Simulation summary

MoV2 in I41/amd, No. 141 | r²SCAN | lattice constant a 4.933 Å | lattice constant c 6.978 Å | density 7.739 g/cm³ | mean distance to the nearest neighbour 2.608 Å | mean distance from Mo to its 16 nearest neighbours 2.925 Å
NbVO5 in Ama2, +3.6% biaxial strain in the (001) plane | r²SCAN | lattice constant a 9.813 Å | lattice constant b 8.005 Å | lattice constant c 7.240 Å | density 2.614 g/cm³ | mean distance to the nearest neighbour 1.704 Å | shortest distance from V to its first shell of neighbours 1.704 Å
BaCaMg in Imma, No. 74 | r²SCAN | lattice constant a 7.136 Å | lattice constant b 7.493 Å | lattice constant c 9.642 Å | density 2.599 g/cm³ | mean distance to the nearest neighbour 3.670 Å
RbK2ReO4 in I-4, No. 82 | HSE06 | lattice constant a 6.277 Å | lattice constant c 8.077 Å | density 4.319 g/cm³ | mean distance to the nearest neighbour 2.162 Å | shortest distance from Re to its first shell of neighbours 1.808 Å | longest distance from Re to its first shell of neighbours 1.808 Å
Zn6S2TeSe3 in P1, No. 1, +1.5% uniaxial deformation along [001] | r²SCAN | lattice constant a 6.882 Å | lattice constant b 6.914 Å | lattice constant c 7.021 Å | density 5.016 g/cm³ | mean distance to the nearest neighbour 2.397 Å | shortest distance from Te to its first shell of neighbours 2.593 Å
Mg2SSe in I-42d | r²SCAN | lattice constant a 5.807 Å | lattice constant c 11.59 Å | density 2.714 g/cm³ | mean distance to the nearest neighbour 2.487 Å | mean distance from Mg to its 4 nearest neighbours 2.514 Å
NbWSe2Te2 in P-6m2, No. 187 | r2SCAN+rVV10 | lattice constant a 3.454 Å | lattice constant c 13.83 Å | density 8.018 g/cm³ | mean distance to the nearest neighbour 2.669 Å
GaNbO4 in C2/m, +0.75% biaxial strain in the (001) plane | r²SCAN | lattice constant a 12.58 Å | lattice constant b 3.823 Å | lattice constant c 6.592 Å | density 4.992 g/cm³ | mean distance to the nearest neighbour 1.888 Å | shortest distance from O to its first shell of neighbours 1.795 Å [experiment: GaNbO4 (C2/m): a = 12.66, b = 3.792, c = 6.615 Å (diffraction, on the paper's own axes)]
SrPtZn in P4/nmm, No. 129 | r²SCAN | lattice constant a 4.363 Å | lattice constant c 7.196 Å | density 8.438 g/cm³ | mean distance to the nearest neighbour 2.815 Å
GaB4P4Sb in I-4, No. 82 | r²SCAN | lattice constant a 7.651 Å | lattice constant c 4.878 Å | density 4.171 g/cm³ | mean distance to the nearest neighbour 2.047 Å | mean distance from P to its 3 nearest neighbours 1.990 Å
GaAlN2 in Cm, No. 8, +1.5% uniaxial deformation along [100] | r²SCAN | lattice constant a 11.72 Å | lattice constant b 3.136 Å | lattice constant c 5.448 Å | density 4.718 g/cm³ | mean distance to the nearest neighbour 1.906 Å | shortest distance from N to its first shell of neighbours 1.892 Å
Al4NP2Sb in P-4m2, No. 115 | HSE06 | lattice constant a 3.822 Å | lattice constant c 10.40 Å | density 3.339 g/cm³ | mean distance to the nearest neighbour 2.265 Å | shortest distance from P to its first shell of neighbours 2.349 Å | longest distance from P to its first shell of neighbours 2.354 Å
Ca2BeN2 in I4/mmm, No. 139 | r²SCAN | lattice constant a 3.553 Å | lattice constant c 11.52 Å | density 2.678 g/cm³ | mean distance to the nearest neighbour 1.892 Å
WZnAl2 in I-4m2 | r²SCAN | lattice constant a 3.703 Å | lattice constant c 8.457 Å | density 8.684 g/cm³ | mean distance to the nearest neighbour 2.618 Å | shortest distance from W to its first shell of neighbours 2.618 Å | longest distance from W to its first shell of neighbours 2.810 Å
Cs4BeBi2 in R-3m, No. 166 | HSE06 | lattice constant a 6.568 Å | lattice constant c 29.98 Å | density 4.264 g/cm³ | mean distance to the nearest neighbour 3.239 Å | mean distance from Cs to its 11 nearest neighbours 4.296 Å
Mg4GaSn in P4/mmm, No. 123 | r²SCAN | lattice constant a 4.652 Å | lattice constant c 6.646 Å | density 3.298 g/cm³ | mean distance to the nearest neighbour 2.825 Å